Computed values

Y<sub>2</sub>SSe<sub>2</sub> in Immm, constrained to the Sc<sub>2</sub>SSe<sub>2</sub> lattice by mTASK -> computed band gap 1.54 eV
BaCuIn in P-6m2 by DFT (PBEsol) -> formation energy -0.17 eV/atom
NbAs<sub>2</sub> in P6<sub>4</sub>22 by DFT (r2SCAN) -> volume 16.8 Å³/atom; vs experiment: NbAs2 (C2/m): volume = 18.01 Å³/atom (295 K, diffraction)
Be<sub>3</sub>ZnS<sub>3</sub>Te in R3m by PET-MAD-S 1.6 (machine-learned potential) -> bulk modulus 78 GPa